Computed values

PET-MAD-S 1.6 (machine-learned potential) gives ordered Ti<sub>2</sub>Mg<sub>0.25</sub>Cd<sub>0.75</sub> (C2/m) a volume of 18.2 Å³/atom.

PBEsol gives Cd2MnO3 (P63mc) (remark: not the ground state) a lowest optical phonon at the zone centre (negative if imaginary) of 25.63 cm⁻¹.

PBEsol predicts that the rubidium silver sulfide RbAgS (P4/nmm) (remark: doubtful) has a static dielectric constant of 15.4.

r2SCAN predicts that ordered Hf<sub>1.5</sub>Ti<sub>0.5</sub>Rh (P4mm) ((001) biaxial strain, ε = -1.5%) has a density of states within about 0.2 eV of the Fermi level of 0.590 states/eV per atom, an energy relative to the unstrained cell of 5.094 meV/atom and a mean in-plane stress, positive in tension of -3.161 GPa.

rev-vdW-DF2 predicts that Cs<sub>4</sub>HITe (I4mm) has a volume of 47.1 Å³/atom.

PET-OMat-S (machine-learned potential) predicts that cubic perovskite CsHgF3 (Pm-3m) (-1.2% biaxial strain in the (111) plane) has a volume of 20.2 Å³/atom. When unstrained CsHgF3 (Pm-3m) is measured, the volume is 19.09 Å³/atom (diffraction).

LDA gives ordered ZrPtSTe<sub>1.5</sub>Se<sub>1.5</sub> (Cm) (remark: doubtful: it includes the strain energy of another functional's geometry) an energy of mixing from ZrPtSSe3 and ZrPtSTe3 in the Pm structure of 13.40 meV/atom.

PBEsol+D3(BJ) gives Br<sub>2</sub>Cl<sub>2</sub>KNa<sub>2</sub>Tl (P2/m) (remark: doubtful: it includes the strain energy of another functional's geometry) a formation energy of -1.66 eV/atom.